| crystal | symmetry | case | experiment | theory | remark | highest optical phonon frequency at Γ [cm-1] |
|---|---|---|---|---|---|---|
| rock-salt barium oxide | - | pressure: 2 GPa | BaO (Fm-3m) at ambient pressure: highest zone-centre phonon 146 cm⁻¹ (infrared TO mode) | r²SCAN | without LO-TO splitting | 119 |
| magnesium germanium nitride | R-3m | +0.5% strain applied along the [11-20] axis | - | GGA-PBEsol | without LO-TO splitting | 669 |
| HgZn4SSe4 | R3m | -0.5% biaxial strain in the (10-10) plane | - | Stillinger-Weber (force field) | without LO-TO splitting | 433 |
| In4AlAs3Sb2 | R3m | (0001)-plane biaxial strain: -0.75% | - | MACE-MPA-0 (machine-learned potential) | without LO-TO splitting | 277 |
| W6SiAs | Pm-3 | - | - | GGA-PBEsol | without LO-TO splitting | 301 |
| B19 MoIr | - | - | - | HSE | without LO-TO splitting | 226 |
| Ra2ZnSeO6 | Fm-3m | lattice fixed to that of Ra2ZnTeO6 | - | DFT-LDA | without LO-TO splitting | 540 |
| Y2GeS | R-3m | - | - | DFT-LDA | without LO-TO splitting | 269 |
| Sn2Ge3C | Imm2 | - | - | GGA-PBEsol | without LO-TO splitting | 619 |
| LiZrRuBi | F-43m | - | - | SevenNet-0+D3(BJ) (machine-learned potential) | without LO-TO splitting | 303 |
| RbAgC2 | P4/mmm | - | highest zone-centre phonon 1961 cm⁻¹ (powder, Raman) | GGA-PBEsol | without LO-TO splitting | 1978 |
| MgBePH | P3m1 | - | - | MACE-MPA-0 (machine-learned potential) | without LO-TO splitting | 1411 |
| ScInS2 | P6_3/mmc | (0001)-plane biaxial strain: -4.5% | - | PET-OMAD-S (machine-learned potential) | without LO-TO splitting | 377 |
| YGaAl2N4 | Pmm2 | +3.6% [010] uniaxial strain, lateral dimensions fixed | - | MACE-MPA-0+D3(BJ) (machine-learned potential) | without LO-TO splitting | 658 |
| W3MoS2Se6 | P3m1 | +1.5% biaxial (0001) strain at constant perpendicular cell length | - | PET-OMat-S+D3(BJ) (machine-learned potential) | without LO-TO splitting | 410 |
| InGa3SbAs3 | Amm2 | at 0.5 GPa | - | GGA-PBEsol | without LO-TO splitting | 252 |
| AgCuZn2 | P4/mmm | - | - | PET-OMAD-S (machine-learned potential) | without LO-TO splitting | 192 |
| Ba2Au | Fm-3m | - | - | GGA-PBEsol | without LO-TO splitting | 78 |
| MgAuO2 | C2/m | - | - | GGA-PBEsol | without LO-TO splitting | 599 |
| Be4Te3Se | Amm2 | +1% biaxial strain in the (010) plane | - | AM05 | without LO-TO splitting | 520 |
| NiAg2SnTe4 | I-42m | - | - | SevenNet-l3i5 (machine-learned potential) | without LO-TO splitting | 185 |
| SnS2 | R-3m | - | SnS2 (P-3m1): highest zone-centre phonon 339 cm⁻¹ (single crystal, room-temperature far-infrared reflectivity) | r²SCAN+D3(BJ) | without LO-TO splitting | 362 |
| CB4Cl6O | R3m | pressure: 3 GPa | - | r²SCAN+D3(BJ) | without LO-TO splitting | 2217 |
| Sb2O2S | C2/c | - | - | r²SCAN | without LO-TO splitting | 558 |